DFT results

formula	space group	case	theory	result	expt.
O3-sodium cobalt oxide	R-3m	at 10 GPa	PBE	atomic volume 9.1 Å^3/atom	-
La2ScAlO6	P4/mmm	-	LAK	computed smallest direct gap 3.565 eV	-
WMoS2Se2	P-6m2	-3% biaxial strain in the (0001) plane	PBE+D3(BJ)	out-of-plane strain normal to (0001) 1.122 %	-
Ru5Pt	P-6m2	-	MACE-MPA-0 (machine-learned potential)	VRH shear modulus G 174.5 GPa; VRH Young's modulus 443.6 GPa; elastic modulus C11 611.0 GPa; elastic modulus C12 204.9 GPa; elastic modulus C13 179.9 GPa; elastic modulus C33 558.5 GPa	-
V2CN	P4/mmm	-	r2SCAN	atomic volume 8.8 Å^3/atom	-
AgMo3	R-3m	-	PBEsol	density of states within about 0.4 eV of the Fermi energy 1.171 states/eV per atom	-
tungsten diselenide (WSe2)	-	2D sheet	PW91	electron affinity χ 3.63 eV	-
ordered W0.75Mo0.25Se2	P-6m2	under biaxial strain of +0.5% in the (0001) plane	GFN1-xTB (tight binding)	orientationally averaged effective hole mass (harmonic average) 0.766 m_e; strain energy Es 0.591 meV/atom; mean biaxial stress (tension positive) 0.946 GPa	-
B2 MgAu	Pm-3m	-	PW91	atomic volume 17.8 Å^3/atom	volume = 17.31 Å³/atom (diffraction)
Ba2ZrSnO6	P4/mmm	-	LDA	VRH shear modulus G 105.6 GPa; VRH Young's modulus 261.6 GPa; elastic modulus C11 329.5 GPa; elastic modulus C12 85.80 GPa; elastic modulus C13 83.95 GPa	-
Ti3PtPd2Ge3	Amm2	-	PBE	formation enthalpy -0.71 eV atom⁻¹	-
Ba2AlTaO6	Fm-3m	-	r²SCAN+rVV10	formation enthalpy -3.38 eV atom⁻¹	-